DFT results

Calculations on Mg₂CuIn₈ (space group P4/mmm) with DFT (r2SCAN) yield a volume of 23 Å³/atom.
With DFT (r2SCAN), we obtain for KCa₄Ni₄Ru₈P₁₂ (space group Cmmm) a volume of 18 Å³/atom.
With DFT (r2SCAN), we obtain for BaAlTaO₅ (space group Cmce) a volume of 13 Å³/atom.
Calculations on Hf₂Mo₃N₆ (space group P6₃/mcm) with DFT (r2SCAN) yield a volume of 11 Å³/atom.
With DFT (r2SCAN), we obtain for Ti₃Au₂N₂ (space group R3̄m) a volume of 13 Å³/atom.
With DFT (r2SCAN), we obtain for Gd₂₅Rh₅₃ (space group P3̄m1) a volume of 18 Å³/atom.
Calculations on LaBiW₂O₉ (space group P2₁/c) with DFT (r2SCAN) yield a volume of 14 Å³/atom.
Calculations on ScV₄C₄ (space group I4/m) with DFT (r2SCAN) yield a volume of 11 Å³/atom.
With DFT (r2SCAN), we obtain for WO3 (space group R3) a volume of 17 Å³/atom. In the lab, WO3 (P21/c) shows a volume of 13.22 Å³/atom (diffraction).
Calculations on Ni4MnO6 (space group C2/m) with r2SCAN+U yield a volume of 10 Å³/atom.
Calculations on C4N5S3 (space group P21/c) with r2SCAN+rVV10 yield a volume of 13 Å³/atom. Measurements on it find a volume of 13.66 Å³/atom (293 K, diffraction).
Calculations on Li₂Mo₃Se₄ (space group P1) with DFT (r2SCAN) yield a volume of 19 Å³/atom.
With r2SCAN+rVV10, we obtain for InGaS₂ (space group R3m) a volume of 24 Å³/atom.
Calculations on HgB₄As₄S (space group I4̄) with r2SCAN+rVV10 yield a volume of 15 Å³/atom.
Calculations on Mg₅Rh₂Pd (space group I4/mmm) with DFT (r2SCAN) yield a volume of 16 Å³/atom.
Calculations on Al31BiSb16As16 (space group P2) (no spin) with HSEsol yield a volume of 26 Å³/atom.
With DFT (r2SCAN), we obtain for Eu₄Hf₁₃N₂₁ (space group P3) a volume of 14 Å³/atom.
With r2SCAN+rVV10, we obtain for NaLa₃GeTe₃ (space group I4₁32) a volume of 33 Å³/atom.
Calculations on Fe₄CoGeAs₃ (space group Cm) with DFT (r2SCAN) yield a volume of 15 Å³/atom.
Calculations on Sc6Ti3C8 (space group P-31m) with DFT (r2SCAN) yield a volume of 13 Å³/atom.
Calculations on CsSc₁₈C₉ (space group P3̄1m) with DFT (r2SCAN) yield a volume of 22 Å³/atom.
With r2SCAN+rVV10, we obtain for In₂V₃Cl₈ (space group P6₃/mmc) a volume of 26 Å³/atom.
Calculations on CsLiCu₂S₄ (space group I4̄2m) with r2SCAN+rVV10 yield a volume of 22 Å³/atom.
With r2SCAN+rVV10, we obtain for In₂SnTe (space group I4̄2d) a volume of 36 Å³/atom.